First-principles data

According to GW (G0W0 from r²SCAN), Ga_Zn (site 2 of 2) in Cs2 S4 Zn3 (No. 72) (1 in 12) has a computed largest eigenvalue gap in the neighborhood of the Fermi level of 2.117 eV and a computed highest occupied to lowest unoccupied eigenvalue gap of 1.414 eV.

According to r²SCANh, Mg3Pb4S3Se4 (Cm) has a computed largest eigenvalue gap in the neighborhood of the Fermi level of 0.979 eV and a computed highest occupied to lowest unoccupied eigenvalue gap of 0.979 eV.

According to HSE06, Ba_Rb in Au1 Cs1 P1 Rb1 (No. 11) (1 in 8) has a computed largest eigenvalue gap in the neighborhood of the Fermi level of 1.216 eV and a computed highest occupied to lowest unoccupied eigenvalue gap of 0.000 eV.

At the MN12-SX level, neutral As_Ga (site 2 of 3) in ordered In0.125Ga0.375Al0.5As (No. 6) (32-atom cell) shows a computed largest eigenvalue gap in the neighborhood of the Fermi level of 0.219 eV and a computed highest occupied to lowest unoccupied eigenvalue gap of 0.219 eV.

At the HSE06+D3(BJ) level, Se_Cl in Cl2 I2 Zr1 (No. 13) (1 in 12) shows a computed largest eigenvalue gap in the neighborhood of the Fermi level of 1.438 eV, a computed highest occupied to lowest unoccupied eigenvalue gap of 1.351 eV, a total spin magnetic moment of the cell of 1 μB and a largest local magnetic moment (spin contribution) of 0.392 μB.

According to r²SCAN, Fe substituting for Zn (site 2 of 2) in MgCd2Zn2O5 (Cm) (1 in 6) (remark: doubtful: the moment doesn't fit the electron count, so bands are partly filled on this k-mesh) has a computed largest eigenvalue gap in the neighborhood of the Fermi level of 0.800 eV and a computed highest occupied to lowest unoccupied eigenvalue gap of 0.000 eV.

According to HSE06+D3(BJ), Br_Te (next to 2 Sb and 1 Sc) in Sb1 Sc1 Se2 Te1 (No. 1) (1 in 6) has a computed largest eigenvalue gap in the neighborhood of the Fermi level of 0.501 eV and a computed highest occupied to lowest unoccupied eigenvalue gap of 0.000 eV.

At the HSEsol level, a 2D form of Mg1 O6 Si2 Sn1 shows a computed largest eigenvalue gap in the neighborhood of the Fermi level of 4.641 eV and a computed highest occupied to lowest unoccupied eigenvalue gap of 4.641 eV.

According to PBE0, MgZn2O3 (P-3m1) has a computed largest eigenvalue gap in the neighborhood of the Fermi level of 4.133 eV and a computed highest occupied to lowest unoccupied eigenvalue gap of 4.133 eV. Experiment gives MgZn2O3 (alloy, P63mc) a band gap of 3.99 eV (film, optical transmission).

According to r²SCAN, Nb_Si in β-silicon nitride (4.17% Nb) has a computed largest eigenvalue gap in the neighborhood of the Fermi level of 2.071 eV and a computed highest occupied to lowest unoccupied eigenvalue gap of 0.934 eV. Experimentally, undoped Si3N4 (amorphous) has a band gap of 5.0 eV (stoichiometric).

At the HSE06 level, BaSrZnWO6 (F-43m) shows a computed largest eigenvalue gap in the neighborhood of the Fermi level of 4.519 eV and a computed highest occupied to lowest unoccupied eigenvalue gap of 4.519 eV. Experimentally, BaSrZnWO6 (Fm-3m) has a band gap of 3.5 eV (powder, 295 K, diffuse reflectance).

According to LDA, P_Ga (6-fold site) in Ca2 Ga2 O5 (No. 46) (1 in 8) has a computed largest eigenvalue gap in the neighborhood of the Fermi level of 1.599 eV and a computed highest occupied to lowest unoccupied eigenvalue gap of 1.599 eV.

At the rev-vdW-DF2 level, Se_S (site 1 of 2) in tin(II) sulfide (SnS) (No. 83) (1 in 16) shows a computed largest eigenvalue gap in the neighborhood of the Fermi level of 0.409 eV and a computed highest occupied to lowest unoccupied eigenvalue gap of 0.409 eV. As measured, undoped SnS (Pnma) has a band gap of 1.08 eV (300 K, optical absorption).

According to B3PW91, neutral V_Cd (site 3 of 7) in ordered Cd0.875Zn0.125S0.625Se0.375 (No. 156) (48-atom cell) (remark: doubtful: the moment doesn't fit the electron count, so bands are partly filled on this k-mesh) has a computed largest eigenvalue gap in the neighborhood of the Fermi level of 1.135 eV, a computed highest occupied to lowest unoccupied eigenvalue gap of 0.000 eV, a total spin magnetic moment of the cell of 1 μB and a largest local magnetic moment (spin contribution) of 0.121 μB.

At the RS-DDH level, a neutral P vacancy (site 3 of 5) in In2Al3P5 (Cm) (30-atom cell) shows a computed largest eigenvalue gap in the neighborhood of the Fermi level of 0.833 eV, a computed highest occupied to lowest unoccupied eigenvalue gap of 0.518 eV, a total spin magnetic moment of the cell of 1 μB and a largest local magnetic moment (spin contribution) of 0.132 μB.

At the GW (G0W0 from r²SCAN) level, Pd_Ti in anatase titania (No. 141) (10% Pd) shows a computed largest eigenvalue gap in the neighborhood of the Fermi level of 3.218 eV and a computed highest occupied to lowest unoccupied eigenvalue gap of 3.218 eV. In the lab, undoped TiO2 (anatase, I41/amd) shows a band gap of 3.2 eV.